formula	space group	case	functional	remark	result	experiment
Bi2ZnO4	C2/m	(010) face, 5.1 Å film	HSE06	-	mean distance to the nearest neighbour 1.982 Å; distance between the film's outermost nuclei 3.239 Å; shortest distance between two atoms 1.774 Å	-
Sr2GeO4	P21/m	(110) surface, 7.9 Å film	AM05	doubtful: it includes the strain energy of another functional's geometry	surface energy 0.98 J/m²	-
fluorite-type PtAl2	Fm-3m	(311) surface, 7.1 Å film	PBEsol	-	calculated band gap 0.00 eV	bulk PtAl2 (Fm-3m): band gap = 0 eV (a metal, no gap)
MoSi7C8	I-4m2	Sb_{Si} (site 1 of 2), 1 in 14	LDA	-	density of states within about 0.4 eV of the Fermi level 0.282 states/eV per atom; net spin moment of the cell 0.000 μB; largest spin moment on one atom 0.000 μB	-
CdS	Pmmn	-	r2SCAN	-	volume 27.7 Å³ per atom	CdS (F-43m): volume = 24.81 Å³/atom (diffraction)
Ca2YCu9	C2/m	neutral Ca vacancy, 36-atom cell	rev-vdW-DF2	-	density of states within about 0.4 eV of the Fermi level 0.457 states/eV per atom	-
wurtzite-stannite CdCu2SiS4	-	Pt_{Si}, 1 in 4	MACE-MPA-0+D3(BJ) (machine-learned potential)	-	substitution energy 2.80 eV	-
Hf5C4N	I4/m	(110) surface, 10.3 Å film	HSE06	doubtful: it includes the strain energy of another functional's geometry	surface energy 2.98 J/m²	-
PuSi	Pnma	(001) face, 11.2 Å film	PET-OMat-S (machine-learned potential)	-	surface energy 1.21 J/m²	-
Pb3Zr5O	P63/mcm	F_{O}, 1 in 4	SevenNet-l3i5 (machine-learned potential)	-	substitution energy 0.68 eV	-
SrCo2GeP	I4mm	(100) surface, 3.8 Å film	HSE06	doubtful: it includes the strain energy of another functional's geometry	surface energy 1.39 J/m²	-
Ga2CuBa	Cmcm	(001) face, 7.1 Å film	HSE06	-	density of states within about 0.2 eV of the Fermi level 0.674 states/eV per atom	-
Zn2CdS2Te	P3m1	(11-20) face, 10.2 Å film	SevenNet-l3i5 (machine-learned potential)	-	surface energy 0.22 J/m²	-
CoZrSi	P4/nmm	-	PBEsol	-	density of states within about 0.4 eV of the Fermi level 0.744 states/eV per atom	-
CaBaSb	P4/nmm	(100) face, 7.4 Å film	HSE06	doubtful: it includes the strain energy of another functional's geometry	surface energy 0.41 J/m²	-
AgAuPdCa	I-4m2	(100) face, 6.3 Å film	PET-OMat-S (machine-learned potential)	-	surface energy 0.75 J/m²	-
CoRh2Se3S	R-3m	-	HSE06	-	calculated band gap 0.00 eV	-
Sn6Ge5Si	P3m1	Al_{Ge} (site 2 of 5), 1 in 15	optPBE-vdW	-	density of states within about 0.4 eV of the Fermi level 0.133 states/eV per atom	-
Ag2In	Cmcm	(001) surface, 12.0 Å film	r2SCAN+SOC	doubtful: it includes the strain energy of another functional's geometry	surface energy 0.65 J/m²	-
Mn2WTa3	P4/mmm	-	SOGGA	-	density of states within about 0.2 eV of the Fermi level 0.599 states/eV per atom	-
SnNi6Hf	P4/mmm	-	r2SCAN	-	lattice constant a 3.697 Å; lattice constant c 7.352 Å	-
ordered Hg0.75Zn0.25Te	I-42m	-	Stillinger-Weber (force field)	without LO-TO splitting	top optical phonon 250 cm⁻¹	-
Zr4Ir3Co	Pm	-	r2SCAN+rVV10	-	calculated band gap 0.00 eV	-
Al5InSc6	Immm	-	PBEsol	-	density of states within about 0.4 eV of the Fermi level 0.550 states/eV per atom	-
ordered In0.25Ga0.75P0.75Sb0.25	P3m1	(11-20) face, 10.1 Å film	LDA	-	calculated smallest direct gap 0.934 eV	-
ordered ScSe0.8S0.2	Immm	(010) face, 8.0 Å film	PET-MAD-S 1.6 (machine-learned potential)	-	surface energy 0.45 J/m²	-
CsCl-type GaCo	-	Hf_{Co}, 1 in 16	PET-OMat-S (machine-learned potential)	-	substitution energy 1.12 eV	-
zincblende Si0.5Ge0.5	-	Au_{Si}, 25% Au	HSE06	-	calculated gap between filled and empty levels 0.000 eV	-
BiTl2NaI6	R3	Pb_{Tl} (site 1 of 2), 25% Pb	r2SCAN	-	calculated widest gap near the Fermi level 1.462 eV; calculated gap between filled and empty levels 0.766 eV	-
MnSc6As2	P-62m	H_{i}[0], 27-atom cell	r2SCAN+rVV10	-	density of states within about 0.4 eV of the Fermi level 0.798 states/eV per atom	-
Cr2K2O7	C2/c	V_{Cr}[0], 44-atom cell, from the pure elements	TM	doubtful: it includes the strain energy of another functional's geometry	defect formation energy 13.35 eV	-
W3TaS4Se4	Pmm2	As_{Se} (next to 3 W), 1 in 8	r2SCAN+D3(BJ)	-	density of states within about 0.4 eV of the Fermi level 0.398 states/eV per atom	-